First-principles data

When IrZn [P63/mmc] is calculated with DFT (PBE), the crystal density is 12.25 g/cm^3, the mean NN distance is 2.554 Å, the a-axis length is 4.042 Å, the c-axis length is 4.936 Å and the ⟨d_NN⟩ (Zn site, 6-fold coordination) is 2.640 Å.
We ran PBE+D3(BJ) on ordered GaTe0.5Se0.5 [R3m] and found that its crystal density is 5.310 g/cm^3, its mean NN distance is 2.513 Å, its a-axis length is 3.936 Å, its c-axis length is 48.39 Å and its ⟨d_NN⟩ (Ga site, 4-fold coordination) is 2.548 Å.
When La2In [P63/mmc] is calculated with DFT (PBEsol), the crystal density is 7.023 g/cm^3, the mean NN distance is 3.297 Å, the a-axis length is 5.542 Å, the c-axis length is 6.980 Å and the mean radius of the first coordination shell around the lanthanum site is 3.567 Å. Measurements on it find a = 5.636, c = 7.065 Å (powder).
We ran DFT (PBEsol) on TiAlO3 [R3c] and found that its crystal density is 4.306 g/cm^3, its mean NN distance is 1.899 Å, its a-axis length is 4.962 Å, its c-axis length is 13.33 Å and its ⟨d_NN⟩ (Ti site, 6-fold coordination) is 2.042 Å.
We ran DFT (PBEsol) on TiSi2O6 [C2] and found that its crystal density is 2.502 g/cm^3, its mean NN distance is 1.647 Å, its a-axis length is 9.405 Å, its lattice constant b is 4.964 Å, its c-axis length is 5.688 Å and its ∠(a, c) of the conventional cell is 91.39 degrees.
We ran DFT (PBEsol) on half-Heusler yttrium platinum bismuthide and found that its crystal density is 11.12 g/cm^3, its mean NN distance is 2.881 Å, its a-axis length is 6.653 Å and its ⟨d_NN⟩ (Pt site, 8-fold coordination) is 2.881 Å. Experimentally, YPtBi (F-43m) has a = 6.65 Å (half-Heusler, powder X-ray diffraction).
When ordered Zn0.75Cd0.25 [I4/mmm] is calculated with r2SCAN meta-GGA, the crystal density is 7.841 g/cm^3, the mean NN distance is 2.841 Å, the a-axis length is 4.018 Å, the c-axis length is 8.094 Å and the ⟨d_NN⟩ (Cd site, 12-fold coordination) is 2.848 Å.
When Cd2SeSO8 [Amm2] is calculated with DFT (PBEsol), the crystal density is 4.658 g/cm^3, the mean NN distance is 1.685 Å, the a-axis length is 7.203 Å, the lattice constant b is 5.497 Å, the c-axis length is 8.351 Å and the ⟨d_NN⟩ (Cd site, 6-fold coordination) is 2.300 Å.
We ran DFT (PBE) on rock-salt CdTe [Fm-3m] and found that its crystal density is 6.927 g/cm^3, its mean NN distance is 3.064 Å, its a-axis length is 6.128 Å and its ⟨d_NN⟩ (Cd site, 6-fold coordination) is 3.064 Å. Experiment gives CdTe (cubic, F-43m) a density of 5.86 g/cm³.
We ran r2SCAN meta-GGA on Ta2VN3 [P3] and found that its crystal density is 11.66 g/cm^3, its mean NN distance is 2.028 Å, its a-axis length is 5.124 Å, its c-axis length is 5.697 Å and its mean radius of the first coordination shell around the vanadium site is 2.056 Å.
We ran DFT (PBE) on CuPt-ordered GaSb0.5As0.5 [R3m] and found that its crystal density is 5.195 g/cm^3, its mean NN distance is 2.542 Å, its a-axis length is 4.235 Å, its c-axis length is 20.75 Å and its ⟨d_NN⟩ (Sb site, 4-fold coordination) is 2.645 Å.
When 6H-ZnS [P63mc] (started as P63mc (form 1)) is calculated with r2SCAN meta-GGA, the crystal density is 4.137 g/cm^3, the mean NN distance is 2.333 Å, the a-axis length is 3.809 Å, the c-axis length is 18.68 Å and the shortest Zn nearest-neighbor distance is 2.332 Å. As measured, ZnS (P63mc) has a density of 4.099 g/cm³ (6H) and a = 3.82, c = 18.72 Å (6H).